- wurtzite GaN (space group P63mc): PBEsol (remark: without LO-TO splitting) highest zone-center phonon frequency 680 cm⁻¹ [lab value: highest zone-centre phonon = 692 cm⁻¹ (300 K, inelastic x-ray scattering)]
- SiC (space group #156): PET-OMat-S (machine-learned potential) volume 10.8 Å³ per atom [lab value: SiC (R3m): volume = 10.33 Å³/atom (diffraction)]
- KBiSn₂O₆ (space group #38): SevenNet-l3i5 (machine-learned potential) formation energy -1.51 eV per atom
- YFe₃ (space group #166), (0001) biaxial strain, ε = +0.8%: MACE-MPA-0 (machine-learned potential) energy relative to the unstrained cell 1.069 meV/atom, mean in-plane stress, positive in tension 1.380 GPa
- WNbO4 (space group Cmmm): PBEsol volume 11.3 Å³ per atom
- IrPS (space group #31): r²SCAN (remark: doubtful: it includes the strain energy of another functional's geometry) formation energy -0.83 eV per atom
- Mg₂Cd₂Zn₃Se₇ (space group #160): RPBE (remark: without LO-TO splitting) highest zone-center phonon frequency 308 cm⁻¹
- InGaSSe (space group P3m1), +3% biaxial strain in the (0001) plane, other dimensions held: PBE+D3(BJ) hole mass (harmonic mean over directions) 0.185 m_e, energy relative to the unstrained cell 13.36 meV/atom, mean in-plane stress, positive in tension 2.823 GPa
- ordered Hf₀.₅Zr₀.₅Se₂ (space group #12): PBE0@PBE (remark: doubtful: the step to a band edge, which was taken from another method's bands, may not hold here) calculated band gap 1.49 eV
- ordered In₀.₅Ga₀.₅Te (space group #23), at 1 GPa: LDA volume 26.5 Å³ per atom
- ordered In₀.₅GaAl₀.₅O₃ (space group #146), ε = +2% along [0001], all other strain components zero: PBE mean distance to the nearest neighbour 1.957 Å, shortest distance from O to its first shell of neighbours 1.898 Å, longest distance from O to its first shell of neighbours 2.173 Å
- La₂BiAl₃O₉ (space group #65): PBEsol calculated smallest direct gap 3.337 eV
- Li₃CuB₄C₄ (space group #10): AM05 (remark: doubtful: the gap is so narrow that the bands may be inverted) hole mass (harmonic mean over directions) 0.373 m_e
- Co₂Cu (space group #140): PBE volume 11.9 Å³ per atom
- CoAg₂Cu (space group #10): PBEsol formation energy 0.35 eV per atom
- CaBi₂Pb (space group #123), uniaxial strain ε = +1% along [100]: LDA volume 28.5 Å³ per atom